First-principles data

PBEsol gives the MoW2 (10-10) surface [P-3m1, no. 164] (3.9 Å thick) a mean nearest-neighbor separation of 2.468 Å, a height difference between the highest and lowest nuclei in the film of 2.238 Å and a minimum distance between any two atoms of 2.363 Å.
PBE gives Zr2AlSb [Pmn21] an enthalpy of formation of -0.57 eV atom⁻¹.
PBEsol predicts that BaPbHf2O6 [I4mm] has an enthalpy of formation of -2.99 eV atom⁻¹.
PBE gives the AlAu (010) surface [P21/m, no. 11] (5.2 Å thick) a surface energy per unit area of 0.95 J m⁻².
PBE gives Ba2Ca2TiRuO8 [Amm2] an enthalpy of formation of -2.50 eV atom⁻¹.
PBEsol+D3(BJ) predicts that a neutral O vacancy in Al2O4Zn spinel [Fd-3m, no. 227] (28-atom simulation cell, with respect to the elemental phases) (remark: doubtful: it includes the strain energy of another functional's geometry) has a defect formation enthalpy ΔHf of 6.34 eV.
LDA predicts that the FeLaSi (100) surface [P4/nmm, no. 129] (10.1 Å thick) has a density of states N(E) averaged over approximately EF ± 0.2 eV of 1.295 states/eV per atom.
RPBE gives ordered Na0.5Li0.5TaO3 [R3, no. 146] (remark: doubtful: it relaxed to a cell whose proportions differ from the given one's by over 8%) an enthalpy of formation of -2.53 eV atom⁻¹.
PET-MAD-S 1.6 (machine-learned potential) predicts that NbSi4Ti [Amm2, no. 38] (remark: without LO-TO splitting) has a highest-frequency Γ mode without LO–TO splitting of 459 cm⁻¹.
PBE gives a neutral Co vacancy in full-Heusler Co2FeSi (supercell size: 32 atoms) a mean radial displacement of the defect's first coordination shell (positive outward) of -0.089 Å and a displacement d_max of the most displaced host atom of 0.131 Å.
vdW-DF-C09 predicts that an atomically thin sheet of Hf2S3Se3Zr [Cm, no. 8] (3L) has a calculated direct gap Eg,dir of 0.648 eV.
LDA gives a sheet of Hf3TaS3Se5 (remark: doubtful) a density of states N(E) averaged over approximately EF ± 0.4 eV of 0.261 states/eV per atom.
PBEsol predicts that wurtzite SiGe [P63mc] has a mean atomic volume of 21.7 Å³ per atom.
In the lab, Al2O3 (R-3c) shows a volume of 8.47 Å³/atom (300 K, diffraction). rigid-ion Morse (force field) predicts that Al2O3 [R3m, no. 160] has a mean atomic volume of 8.8 Å³ per atom.
SevenNet-0 (machine-learned potential) predicts that the ordered NiGe0.5Si0.5 (010) surface [P21/m, no. 11] (3.4 Å thick) has a surface energy per unit area of 1.14 J m⁻².
r²SCAN predicts that the ferroelectric LiO3Ta (11-20) surface (7.8 Å thick) has an electron affinity of 3.73 eV.
PET-OMat-S (machine-learned potential) predicts that Ni2RuSi6 [Immm, no. 71] (remark: without LO-TO splitting) has a highest-frequency Γ mode without LO–TO splitting of 375 cm⁻¹.
PBE+D3(BJ) predicts that a neutral H interstitial in LaMg4Si3 [P4/mmm, no. 123] (32-atom simulation cell, with respect to the elemental phases) (remark: doubtful: it includes the strain energy of another functional's geometry) has a defect formation enthalpy ΔHf of 0.26 eV.
PET-OMat-S (machine-learned potential) predicts that the STi (11-20) surface [P-6m2, no. 187] (8.1 Å thick) has a surface energy per unit area of 1.42 J m⁻².
LAK predicts that an Al atom occupying a Ge lattice site (site 2 of 2) in GePt2 [P31m, no. 157] (1-in-9 replacement) has a density of states N(E) averaged over approximately EF ± 0.4 eV of 0.242 states/eV per atom.
PBEsol predicts that the tetragonal Si2W (110) surface (20.4 Å thick) has a density of states N(E) averaged over approximately EF ± 0.2 eV of 0.333 states/eV per atom.
PBE gives neutral antisite Sb on the S sublattice (site 1 of 4) in KP2S7Sb [C2, no. 5] (supercell size: 33 atoms) a cell spin magnetic moment of 1.001 μB and a maximum spin magnetic moment on a single atom of 0.300 μB.
revPBE predicts that Al2CHf6N [C2/m, no. 12] has a density of states N(E) averaged over approximately EF ± 0.2 eV of 0.491 states/eV per atom.
r2SCAN+rVV10 predicts that an atomically thin sheet of I6PbSn [R3, no. 146] (2L) has an electron affinity of 5.42 eV.